First-principles data

Within MS0, SiH₃I (Cmc2₁) (P = 4 GPa) is found to have a theoretical band gap of 3.55 eV.
Cd₅Se₃Te₂ (R3m) (-0.75% uniaxial strain parallel to [0001]) was studied in bond-order (force field) (remark: without LO-TO splitting), where its highest Γ-point phonon frequency equals 218 cm^-1.
Within MACE-MPA-0 (machine-learned potential), W₂Cr₃Fe (Amm2) is found to have a V/N of 13.2 Å3/atom.
Within TPSS, Ag₂Cu (P6₃/mmc) is found to have a V/N of 15.4 Å3/atom.
Within r2SCAN meta-GGA, 15R-zinc sulphide (R3m) (+3.6% axial strain along [11-20] at fixed cross-section) is found to have a theoretical band gap of 2.56 eV. As measured, unstrained ZnS (phase not stated) has a band gap of 3.8 eV (direct).
Within r2SCAN meta-GGA, B2 NiMn (remark: without LO-TO splitting) is found to have a highest Γ-point phonon frequency of 262 cm^-1.
AgIn₂ (Fm-3m) was studied in PBEsol+SOC, where its density of electronic states g(E) within roughly 0.2 eV on either side of the Fermi level equals 0.366 states/eV per atom and its average vF equals 12.20 10⁵ m/s.
Within GGA-PBEsol, Ga₃P₂Sb (I-4m2) ((001) in-plane biaxial strain of +0.8%) is found to have a theoretical min. direct gap of 0.411 eV. Experiment gives Ga3P2Sb (alloy, F-43m) a band gap of 1.7 eV (film, spectroscopic ellipsometry).
Within RPA@r2SCAN, RhPtCuAl (Pmmm) is found to have a formation energy from the elements of -0.62 eV per atom.
Within r2SCAN meta-GGA, SrAu5 (F-43m) is found to have an a-axis lattice constant of 7.896 Å, a D_calc of 14.47 g/cm³ and a nearest-neighbor distance averaged over all atoms of 2.944 Å.
MgZnGa (F-43m) was studied in HSE06 hybrid DFT, where its theoretical band gap equals 0.00 eV.
HgMn₃SeTe₃ (P3m1) was studied in r2SCAN meta-GGA (remark: not the ground state; without LO-TO splitting), where its highest Γ-point phonon frequency equals 221 cm^-1.
NiAsTe (Pmn2₁) (using the NiAsSe cell parameters) was studied in r2SCAN meta-GGA (remark: without LO-TO splitting), where its highest Γ-point phonon frequency equals 304 cm^-1.
LaSc₂NO₂ (P-3m1) was studied in MACE-MPA-0 (machine-learned potential), where its C44 equals 99.53 GPa, its Poisson's ratio (Hill) equals 0.245, its polycrystalline longitudinal sound velocity equals 7.285 km s⁻¹, its aggregate shear-wave velocity VS equals 4.232 km s⁻¹ and its Debye temperature (elastic) equals 592.8 K.
WMo7 (Cmmm) was studied in r2SCAN meta-GGA, where its λ equals 0.396 and its mean free path of electrons at 300 K equals 13.35 nm.
Within GGA-PBEsol, TaNb3V (Cm) is found to have a density of electronic states g(E) within roughly 0.4 eV on either side of the Fermi level of 1.427 states/eV per atom, a shear modulus (VRH average) of 35.63 GPa, a Hill-averaged Young's modulus of 100.5 GPa, an ω_max(Γ) of the simulation cell of 204.1 cm^-1, a ΔE_mix vs. I4/m TaNb₄ and I4/m TaV₄ of 33.30 meV/atom and a Poisson's ratio (Hill) of 0.411.